First-principles data

1. GaAgSeS [I2_12_12_1]: r2SCAN mean electron effective mass 0.15 electron masses
2. BeGeN2 [Pmc2_1]: HSE06 calculated least direct gap 4.77 eV
3. L12 Ir3Ti [Pm-3m]: phonons alone in PBEsol, at 300 K mean free path of electrons at 300 K 8.1 nm
4. ScCoAg4O4 [P2/m]: r2SCAN redness a* less yellowness b* 3
5. B2O3 [P1]: a learned potential, on a structure that the potential relaxed and DFT didn't volume by a learned potential, on a structure that it relaxed and DFT didn't 12.94 Å³ per atom, formation energy by a learned potential, on a structure that it relaxed and DFT didn't -2.641 eV per atom, energy above rivals by a learned potential, on a structure that it relaxed and DFT didn't 46 meV per atom [expt.: B2O3 (P3121): volume 9.05 Å³/atom (diffraction); B2O3 (hexagonal, P3121): formation enthalpy -1272 kJ/mol]
6. Li3PO2S2 [P2_1/c]: r2SCAN+rVV10 volume 13.7 Å³ per atom
7. Bi2HfWO8 [C2]: r2SCAN net magnetic moment 0.00 μB per atom
8. Ga3Zr [Pm-3m]: PBEsol resistivity at 300 K 12.4 μΩ cm
9. HgCuAgI2Br2 [C2]: DD-r2SCANH with spin-orbit coupling calculated band gap 1.93 eV
10. SrLa4Ti4O15 [P-3c1], (0001) surface: PBEsol ionization potential 5.40 eV
11. HfInBr3F2 [Cm]: r2SCAN+rVV10 with independent particles and G0W0's gap electronic permittivity by independent particles 3.53
12. RbBiO2 [Ima2]: r2SCAN formation energy -1.38 eV per atom